Simulation summary

* monoclinic Sc₆Bi₂SbTe₃ in C2/m, monoclinic, -4.5% biaxial strain in the (001) plane, other dimensions held: MS1 mean density of states in a window of roughly ±0.4 eV centred on EF 0.465 states/eV per atom
* hexagonal La₃CoAlS₇ in P6₃, hexagonal, spins ferromagnetic: MVS largest single-site spin moment (m_max) 2.513 μ_B
* hexagonal Pd₅AuSn₃ in P6₃/mcm, hexagonal, at 7.5 GPa: r2SCAN meta-GGA mean density of states in a window of roughly ±0.4 eV centred on EF 0.297 states/eV per atom
* Li2SnGeSe4 in I-42m: PET-OMat-S (machine-learned potential) atomic volume 24.0 Å3/atom
* monoclinic AgC₅N₆H₃ in P2₁/c, monoclinic, +2.4% uniaxial strain along [001], other dimensions held: DD-r²SCANH theoretical energy gap 4.16 eV
* triclinic PdInF₆ in P1̄, triclinic, -1.2% uniaxial strain along [100]: r2SCAN meta-GGA longest Pd–neighbour distance in the first coordination sphere 2.140 Å, mean transverse normal strain 0.270 %
* β-mercury sulfide in F4̄3m, cubic: r2SCAN meta-GGA (remark: doubtful: it includes the strain energy of another functional's geometry) energy relative to the P3221 phase 44.57 meV/atom
* trigonal NaMgSbCl₆ in P312, trigonal: MACE-MPA-0+D3(BJ) (machine-learned potential) modulus of rigidity (Hill average) 11.09 GPa, modulus of elasticity (Hill average) 28.77 GPa, second-order elastic constant C11 46.72 GPa, second-order elastic constant C12 23.13 GPa, second-order elastic constant C13 13.61 GPa, second-order elastic constant C33 29.10 GPa
* tetragonal ScSiGeTaO₈ in I4̄m2, tetragonal, +2.4% biaxial strain in the (001) plane: r²SCAN+rVV10 harmonic mean of the directional hole effective masses 2.551 m_0
* tetragonal CsRbBrI in P4/mmm, tetragonal, -3% uniaxial strain along [100], other dimensions held: GGA-PBEsol (remark: without LO-TO splitting) top zone-centre optical mode 95 cm-1
* cubic Mn₃Ge in Pm3̄n, cubic: HSE06 hybrid DFT (remark: doubtful) heat of formation 0.05 eV atom⁻¹
* trigonal Al₃PAsSb in P3m1, trigonal: PET-OMat-S (machine-learned potential) second-order elastic constant C44 31.06 GPa, isotropic Poisson ratio (VRH) 0.267, Vickers hardness predicted by an empirical model 5.174 GPa, speed of sound (longitudinal, polycrystalline) 5.579 km/s, aggregate shear-wave velocity VS 3.147 km/s, Debye temperature ΘD from the average sound velocity 357.9 K
* orthorhombic CoFe₅ in Amm2, orthorhombic: DFT-LDA mean density of states in a window of roughly ±0.2 eV centred on EF 1.294 states/eV per atom, largest single-site spin moment (m_max) 0.053 μ_B
* rhombohedral Cs₅CuAs₂ in R3̄m, rhombohedral: HSE06 hybrid DFT lattice parameter a 6.252 Å, lattice parameter c 28.13 Å, mass density 4.593 g/cc, mean nearest-neighbour (NN) spacing 3.221 Å
* trigonal Ga₇AlTe₂Se₆ in P3m1, trigonal, at 6 GPa: HSE06+D3 ΔV/V0 -13.88 %
* MnGe in P6/mmm, no spin: GGA-PBEsol theoretical energy gap 0.00 eV [measured: MnGe (P213): band gap 0 eV (a metal, no gap)]